tetragonal SrMnGe [P4/nmm], +1% uniaxial strain along [001] / OFR2 / calculated band gap: 0.00 eV
orthorhombic barium disulfide [Immm], +1.2% biaxial strain in the (010) plane / GLLB-SC / calculated smallest direct gap: 2.595 eV
HfTiO4 [P21/m] / r2SCAN meta-GGA / energy of formation: -3.58 eV per atom [measured: HfTiO4 (orthorhombic alpha-PbO2 type, disordered, Pbcn): formation enthalpy = -2034 kJ/mol, or -3.513 eV/atom (powder, 298 K, oxide-melt solution calorimetry with tabulated oxide enthalpies)]
TiNi2Si [P63/mmc] / r2SCAN-L / energy of formation: -0.64 eV per atom
trigonal InGa2N2As [P3m1], +3.6% biaxial strain in the (10-10) plane, other dimensions held / HISS / density of states within about 0.2 eV of the Fermi level: 0.055 states/eV per atom / energy relative to the unstrained cell: 36.51 meV/atom / mean in-plane stress, positive in tension: 9.226 GPa
orthorhombic Cs4Mg2Cd2As3P [Fmm2] / DFT-LDA / volume: 28.1 Å³ per atom
monoclinic Pb2Sn4TeSe5 [C2] / MS-PBEl (remark: doubtful: it includes the strain energy of another functional's geometry) / energy of mixing from PbSn2Te3 and PbSn2Se3 in the Immm structure: 6.743 meV/atom
monoclinic InGa2AlN2P2 [Pm] / r2SCAN+SOC / energy of formation: -0.37 eV per atom
CdCuOS [P4/nmm] / TM / calculated band gap: 0.00 eV
orthorhombic Hg3S2Se [Cmc2_1] / Stillinger-Weber (force field) / bulk modulus: 62 GPa
orthorhombic Au3Ag4 [Immm], +3.6% uniaxial strain along [010], other dimensions held / MACE-MPA-0 (machine-learned potential) / energy relative to the unstrained cell: 8.009 meV/atom / uniaxial stress, positive in tension: 3.772 GPa
rhombohedral InSbGeTe4 [R3m], -2% biaxial strain in the (0001) plane / rVV10 / lowest optical phonon at the zone centre (negative if imaginary): 27.35 cm⁻¹
monoclinic Y2C3N6 [C2/m], -4.5% biaxial strain in the (001) plane / HISS / volume: 11.7 Å³ per atom
CdInSbTe [R3m] / DFT-LDA (remark: doubtful: the gap is so narrow that the bands may be crossed or inverted) / calculated band gap: 0.12 eV
orthorhombic BaAu2P4 [Fddd], +2% biaxial strain in the (010) plane / HISS / calculated smallest direct gap: 1.286 eV / energy relative to the unstrained cell: 3.066 meV/atom / mean in-plane stress, positive in tension: 1.045 GPa
tetragonal CsRbCa2As2 [P4mm] / DFT-LDA / mean electron mass: 0.23 electron masses
tetragonal La4PdAg3 [P4/mmm] / MS2 / density of states within about 0.2 eV of the Fermi level: 1.058 states/eV per atom
rhombohedral Ga4AlP2As3 [R3m], -1.5% biaxial strain in the (0001) plane / HSE06 hybrid DFT / strain normal to the (0001) plane: 0.687 %
orthorhombic Ca4Ag3AuAs4 [Imm2] / DFT (PBEsol) / density of states within about 0.4 eV of the Fermi level: 0.102 states/eV per atom
Co4Rh [I4/m] / r2SCAN meta-GGA / volume: 11.6 Å³ per atom
orthorhombic SmNi2P2 [Fmmm], +1% biaxial strain in the (001) plane / SevenNet-l3i5 (machine-learned potential) / volume: 14.7 Å³ per atom
trigonal NiCuAl2 [P3m1] / r2SCAN meta-GGA / resistivity at 300 K: 7.5 μΩ cm
tetragonal Ti2CuPd5 [I4/mmm], -3.6% biaxial strain in the (001) plane, other dimensions held / DFT (PBEsol) / lowest optical phonon at the zone centre (negative if imaginary): 95.17 cm⁻¹
Na2HfF6 [P-31m] / DFT (PBEsol) (remark: without LO-TO splitting) / top optical phonon: 578 cm⁻¹
tetragonal Ga2AlP2Sb [I-4m2] / HSEsol / calculated band gap: 1.22 eV
tetragonal Li5Pt [P4/mmm] / PET-OMAD-S (machine-learned potential) / energy of formation: -0.20 eV per atom
MgIr2In [P4/mmm] / HSE06 hybrid DFT (remark: doubtful: it includes the strain energy of another functional's geometry) / energy of formation: -0.39 eV per atom
tetragonal SrLi2Te2 [I4/mmm] / r2SCAN meta-GGA (remark: doubtful) / hole mass (harmonic mean over directions): 0.619 m_e
TaNbCo3Cu [R3m] / r2SCAN meta-GGA / lowest optical phonon at the zone centre (negative if imaginary): -79.64 cm⁻¹
ceria (cerium dioxide) [Fm-3m], +3% shear strain between [001] and [110] / PBEsol+D4 / lowest optical phonon at the zone centre (negative if imaginary): 277.1 cm⁻¹ / mean electronic relative permittivity: 7.711 / long-wavelength refractive index (mean over directions): 2.777 [measured: unstrained CeO2 (fluorite, Fm-3m): electronic permittivity = 5.31, refractive index = 2.2 (infrared)]
rhombohedral vanadium diselenide [R3m], at 4 GPa / r2SCAN+D3(BJ) / lattice constant a: 3.285 Å / lattice constant c: 17.98 Å / density: 6.192 g/cm³ / mean distance to the nearest neighbour: 2.463 Å / shortest distance from V to its first shell of neighbours: 2.461 Å / longest distance from V to its first shell of neighbours: 2.467 Å
rhombohedral Ge4C [R3m], +3% biaxial strain in the (0001) plane, other dimensions held / r2SCAN meta-GGA / density of states within about 0.2 eV of the Fermi level: 0.095 states/eV per atom / energy relative to the unstrained cell: 20.59 meV/atom / mean in-plane stress, positive in tension: 5.579 GPa